Within r2SCAN, MgAl2SiN4 in I-42m is found to have an atomic volume of 10.5 Å3/atom. Within r2SCAN, HfO₄Sn in Pmmm, No. 47 is found to have an atomic volume of 12.3 Å3/atom. Ca₂O₈Ti₃ in Cmmm, No. 65 was studied in r2SCAN+rVV10, where its atomic volume equals 11.2 Å3/atom. Experimentally, AuNa2Sb (Cmcm) has a volume of 25.62 Å³/atom (diffraction). AuNa₂Sb in Cmcm, No. 63 was studied in r2SCAN+rVV10, where its atomic volume equals 25.1 Å3/atom. BaNi₂ in P2₁/m, No. 11 was studied in r2SCAN+rVV10, where its atomic volume equals 27.6 Å3/atom. Nd2Zr3O9 in P-1 was studied in r2SCAN, where its atomic volume equals 13.1 Å3/atom. FeGdPd₆ in Fm3̄m, No. 225 was studied in r2SCAN, where its atomic volume equals 15.9 Å3/atom. Bi₅Pb₄Pd₂ in I4/mmm, No. 139 was studied in optB86b-vdW, where its atomic volume equals 27.5 Å3/atom. ζ-Mn2N in Pbcn was studied in r2SCAN, where its atomic volume equals 11.1 Å3/atom. Within LDA, CdIn in R3̄m, No. 166 is found to have an atomic volume of 22.5 Å3/atom. Experiment gives Gd2O3 (Ia-3) a volume of 15.80 Å³/atom (293 K, diffraction). Within r2SCAN, cubic gadolinium oxide is found to have an atomic volume of 15.8 Å3/atom. Within r2SCAN, Gd₉NbO₂₈Ti₆ in P1, No. 1 is found to have an atomic volume of 12.5 Å3/atom. Lu4SiAsSe2 in I-4m2 was studied in PBEsol, where its atomic volume equals 21.9 Å3/atom. Within HSE06+D3, As₂CsInZn in P4₂/mmc, No. 131 is found to have an atomic volume of 26.6 Å3/atom. Cu₄Se₄Zr in P4̄3m, No. 215 was studied in HSE06, where its atomic volume equals 21.4 Å3/atom. Within r2SCAN, Ag₂Au₃Cu in P4/mmm, No. 123 is found to have an atomic volume of 16.4 Å3/atom. Within r2SCAN, AlCa₂Li in Fm3̄m, No. 225 is found to have an atomic volume of 27.6 Å3/atom. Within r2SCAN, HfSc₂Se₄ in Cmmm, No. 65 is found to have an atomic volume of 22.5 Å3/atom. CaMgS₂ in R3̄m, No. 166 was studied in r2SCAN, where its atomic volume equals 20.3 Å3/atom. Within HSEsol, HgBe3Te4 in I-42m is found to have an atomic volume of 24.5 Å3/atom. GeO₃Ti in R3̄, No. 148 was studied in r2SCAN, where its atomic volume equals 14.5 Å3/atom. FMo₄O₁₁ in Pc, No. 7 was studied in r2SCAN+U, where its atomic volume equals 13.5 Å3/atom. Ta4WAs5 in I41 was studied in r2SCAN+rVV10, where its atomic volume equals 16.9 Å3/atom. Within vdW-DF-cx, K₄Pd₂PoSSe₂ in Pmm2, No. 25 is found to have an atomic volume of 27.6 Å3/atom.